HfGeW₂O₁₀ in Pmm2 was studied in r²SCAN, where its theoretical smallest direct gap equals 0.569 eV.

Experiment gives Pt (Fm-3m) a C44 of 73.4 GPa (single crystal, 300 K, inelastic X-ray scattering). Within LAK, Pt is found to have an elastic constant C44 of 37.64 GPa.

Within PBE+U, Gd₂Ni₂₁C₆ in Fm3̄m is found to have an energy of formation of 0.07 eV per atom.

Within GFN1-xTB (tight binding), W₃MoS₃Se₅ in P3m1 (-2.4% (0001) biaxial strain) is found to have a mean electron mass of 0.82 electron masses.

Cd₃Zn₃S₅Te in P3m1 was studied in WC, where its theoretical band gap equals 0.00 eV.

anatase TiO2 in I41/amd (+2% uniaxial strain along [001]) was studied in rigid-ion Morse (force field), where its energy relative to the unstrained cell equals 1.725 meV/atom and its uniaxial stress, positive in tension equals 2.365 GPa.

Within WC, perovskite-type RbNbO3 in Amm2 is found to have a theoretical band gap of 2.16 eV.

ZnIn₂SiO₆ in R3̄ (+1% (0001) biaxial strain) was studied in PBE, where its volume equals 11.0 Å³ per atom.

Within LDA, Rb₂AuInI₆ in Fm3̄m is found to have an energy of formation of -1.18 eV per atom.

TaSbSe5 in I4mm was studied in PBEsol, where its density of states within about 0.2 eV of the Fermi level equals 0.464 states/eV per atom.

Li2TaNbO6 in Amm2 was studied in LDA, where its energy of formation equals -2.80 eV per atom.

ReWS2Se2 in P3m1 (at 1.5 GPa) was studied in LDA, where its volume equals 17.6 Å³ per atom.

Within PBEsol, an ultrathin sheet of PbTl₂GeTe₂ (remark: doubtful) is found to have a density of states within about 0.2 eV of the Fermi level of 0.048 states/eV per atom.

Measurements on CdTe (F-43m) find a band gap of 1.45 eV (bulk). cinnabar-type CdTe was studied in B3LYP (remark: doubtful: the step to a band edge, which was taken from another method's bands, may not hold here), where its theoretical band gap equals 1.08 eV.

Measurements on Cr2O3 (R-3c) at ambient pressure find a volume of 9.64 Å³/atom (diffraction). Cr2O3 in R-3c (at 10 GPa) was studied in rigid-ion Morse (force field), where its volume equals 9.4 Å³ per atom.

Within PBEsol, RbCuMnS₂ in I4̄m2 (+1% (100) biaxial strain) is found to have a mean electron mass of 0.87 electron masses.

An ultrathin sheet of Bi₂SeTe₂ (+2% in-plane uniaxial strain perpendicular to the shortest lattice vector) was studied in PBEsol (remark: doubtful), where its ionization potential equals 5.97 eV.

YNbO4 in Cmmm was studied in PBE, where its lowest optical phonon at the zone centre (negative if imaginary) equals -212.2 cm⁻¹.

In experiments on BaSrTi2O6 (alloy, Pm-3m), the smallest direct gap is 3.96 eV (film, optical transmittance). BaSrTi₂O₆ in Fm3̄m (-2% strain applied along the [001] axis) was studied in PBE, where its theoretical smallest direct gap equals 1.720 eV.

ZrNbB4 in P6/mmm was studied in PET-OMAD-S (machine-learned potential), where its shear modulus (Hill average) equals 198.6 GPa, its Young's modulus (Hill average) equals 461.5 GPa, its elastic constant C11 equals 514.1 GPa, its elastic constant C12 equals 58.27 GPa, its elastic constant C13 equals 141.9 GPa and its elastic constant C33 equals 345.9 GPa.

WMoS₄ in Pm (+1.5% (001) biaxial strain) was studied in PBE+D3(BJ) (remark: doubtful), where its mean electron mass equals 0.58 electron masses.

Experiment gives unstrained Si2N2O (sinoite, Cmc21) a refractive index of 1.85 (at 589 nm, greatest principal value). Within PBEsol, sinoite (Si₂N₂O) (+2.4% (010) biaxial strain) is found to have a lowest optical phonon at the zone centre (negative if imaginary) of 176.3 cm⁻¹, a mean electronic relative permittivity of 3.402 and a long-wavelength refractive index (mean over directions) of 1.845.

Within Stillinger-Weber (force field), HgZnTe₂ in P4̄m2 is found to have a volume of 30.9 Å³ per atom.

Within PBE, MgY₄ScRh₂ in R3̄m is found to have a volume of 23.4 Å³ per atom.